crystal  symmetry  method  modulus of elasticity in shear [GPa]  tensile modulus [GPa]  Poisson ratio (ν)  density ρ [g/cm^3]  bulk modulus [GPa]  Ranganathan–Ostoja-Starzewski anisotropy index  measured
CaAg2V4O12  P4/nbm, #125  r2SCAN  24.5  65.4  0.33  4.07  65.1  0.02  -
La2Al3  Cmce  r2SCAN  31.3  79.7  0.27  4.64  58.0  0.19  -
Y4AuZn2Al  R-3m, #166  r2SCAN  37.3  95.5  0.28  6.41  72.3  0.71  -
L12 scandium trialuminide  -  r2SCAN  79.7  186  0.17  3.06  94.1  0.00  shear modulus 68 GPa, Young's modulus 166 GPa (L1_2, 298 K), Poisson's ratio 0.201, density 3.032 g/cm³ (X-ray density), bulk modulus 91.5 GPa (L12 ordered cubic, 298 K)
La3PdGe3  Imm2  r2SCAN  28.1  74.3  0.32  6.88  70.3  1.1  -
ordered Sr0.75Ca0.25Mg2  R3m, #160  r2SCAN  17.9  44.2  0.24  2.24  27.9  0.44  -
ScHfCoRu  F-43m, #216  r2SCAN  79.0  203  0.28  9.88  156  0.04  -
ScRhZnGa  F-43m  r2SCAN  37.3  103  0.38  7.76  139  21  -
CaY3Al2  Pmma, #51  r2SCAN  35.4  86.1  0.22  3.69  50.3  0.16  -
Pb2EuI6  R-3m  r2SCAN+rVV10  6.9  17.7  0.29  5.73  13.6  0.65  -
LaYCu3  Cmcm, #63  r2SCAN  14.6  41.0  0.40  6.60  69.4  0.75  -
Mo2FePt  P4/mmm, #123  r2SCAN  123  315  0.28  12.9  240  1.2  -
BaSr8  C2/m, #12  r2SCAN  5.0  12.9  0.30  2.73  10.6  10  -
C6H5IN2O2  P-1  r2SCAN+rVV10  6.2  16.5  0.32  2.42  13.7  7.1  -
GeSb6Te10  R-3m, #166  r2SCAN+rVV10  21.8  53.6  0.23  6.34  30.7  1.6  density 6.512 g/cm³ (trigonal, X-ray density)
BaLaNi2As2  P-3m1, #164  r2SCAN  38.5  99.9  0.30  6.77  81.2  0.07  -
BaPd2Al5  Immm, #71  r2SCAN  47.8  118  0.23  5.07  71.0  0.22  -
Y3Al4Si2  P-62m, #189  r2SCAN  55.1  137  0.24  4.01  87.4  0.30  -
CoVO3  P-1  r2SCAN+U  75.6  200  0.32  5.21  183  0.29  -
UNiAl  P-62m, #189  r2SCAN  52.1  135  0.30  10.2  110  0.23  -
Ca2Pd3ZnGe4  P-4m2, #115  r2SCAN  26.2  71.9  0.37  6.67  91.2  0.46  -
Zr2Cu2Au  P4/mbm, #127  r2SCAN  60.6  160  0.32  9.85  145  0.41  -
Ta2Co2Ir  P4/mbm  r2SCAN  130  334  0.29  15.9  260  0.08  -
SrLaPd4Sn2  P-6m2, #187  r2SCAN  29.0  75.6  0.31  8.00  59.2  0.67  -